KPO3 (P21/c): calculated and measured properties

Volume: calculated: DFT-r2SCAN 15.89 Å³/atom | measured: 15.87 Å³/atom (diffraction)